Computed values

| Formula | Space group | System | Method | Volume [Å³/atom] | experiment |
|---|---|---|---|---|---|
| hexagonal Ru7Si4 | P-6m2, No. 187 | - | MACE-MPA-0 (machine-learned potential) | 14.1 | - |
| Mg2CdZn3O6 | P3m1 | -2.4% biaxial strain in the (11-20) plane | PET-OMat-S (machine-learned potential) | 10.3 | - |
| monoclinic Mn5S8 | C2/m, No. 12 | - | PBEsol | 14.5 | - |
| rhombohedral In2Ga2AlAs5 | R3m, No. 160 | +3% equibiaxial strain in (0001) | PET-MAD-S 1.6 (machine-learned potential) | 26.2 | - |
| tetragonal AgPbAs | P4_2/mmc, No. 131 | - | AM05 | 27.7 | - |
| hexagonal CsTaS3 | P6_3mc, No. 186 | - | PBEsol | 27.0 | - |
| orthorhombic CoNi4Si10 | Immm, No. 71 | [001] axis strained uniaxially by +2% | PW91 | 13.5 | - |
| hexagonal BN | P-6m2, No. 187 | - | LDA | 8.5 | BN (F-43m): volume = 5.91 Å³/atom (diffraction) |
| WMoSSe3 | Cm | -0.8% biaxial strain in the (100) plane | PET-OMat-S+D3(BJ) (machine-learned potential) | 19.1 | - |
| tetragonal Pb2SeTe | P-4m2, No. 115 | - | PBEsol | 42.6 | - |
| TiNi2Ag | Fm-3m | - | EAM (force field) | 14.5 | - |
| InP3O9 | Cc | -0.8% biaxial strain in the (001) plane | PBE | 13.8 | unstrained InP3O9 (Cc): volume = 13.12 Å³/atom (diffraction) |
| rhombohedral Ca3AsPO8 | R3m, No. 160 | - | PET-OMAD-S (machine-learned potential) | 12.0 | - |
| AlOCl | Pmmn | +2% uniaxial strain along [100] | PBE+D3 | 15.2 | unstrained AlOCl (Pmmn): volume = 16.71 Å³/atom (diffraction) |
| orthorhombic NiZnSn8 | C222, No. 21 | -0.75% equibiaxial strain in (100) | PBE | 24.7 | - |
| M'-YTaO4 | P2/c | - | BLYP | 13.0 | volume = 12.25 Å³/atom (diffraction) |
| hexagonal BeSiAs2 | P-6m2, No. 187 | - | optB88-vdW | 18.8 | - |
| orthorhombic BaSrTi2O6 | Imm2, No. 44 | +3.6% equibiaxial strain in (010) | MACE-MPA-0 (machine-learned potential) | 13.5 | - |
| cubic PbTiO3 | - | Pmmm initial structure | PBE | 12.5 | PbTiO3 (P4mm): volume = 12.66 Å³/atom (90 K, diffraction) |
| Heusler MnCo2Ga | Fm-3m, No. 225 | - | PBEsol | 11.3 | - |
| tetragonal Cd2SSe | P-4m2, No. 115 | -3% equibiaxial strain in (001) | r²SCAN | 26.7 | - |
| cubic PdSe | Fm-3m, No. 225 | - | PBE | 18.5 | PdSe (P42/mbc): volume = 19.50 Å³/atom (153 K, diffraction) |
| hexagonal WMoS2Se2 | P-6m2, No. 187 | - | optB88-vdW | 20.0 | - |
| orthorhombic ScVGaAs | Pmn2_1, No. 31 | under 4 GPa | PBEsol | 15.6 | - |
| In3NP2 | P3m1 | - | PET-MAD-S 1.6 (machine-learned potential) | 22.1 | - |
| trigonal MgSnN2 | P3m1, No. 156 | - | PET-MAD-S 1.6 (machine-learned potential) | 14.1 | - |
| NbW | Cmmm | - | PET-OMat-S (machine-learned potential) | 17.1 | - |
| monoclinic CuAlAs2P2 | C2, No. 5 | -0.5% equibiaxial strain in (001) | PET-MAD-S 1.6 (machine-learned potential) | 19.1 | - |
| tetragonal Sr2NbZrO6 | P4/mmm, No. 123 | under 5 GPa | PBEsol | 13.1 | - |
| tetragonal K2NaScF6 | I4/mmm, No. 139 | - | PBE | 15.9 | K2NaScF6 (Fm-3m): volume = 15.20 Å³/atom (diffraction) |
| monoclinic Ga4PAs3 | Pc, No. 7 | +2% equibiaxial strain in (010) | PW91 | 23.9 | - |
| B2 RbBr | - | - | rev-vdW-DF2 | 34.3 | RbBr (Fm-3m): volume = 40.65 Å³/atom (diffraction) |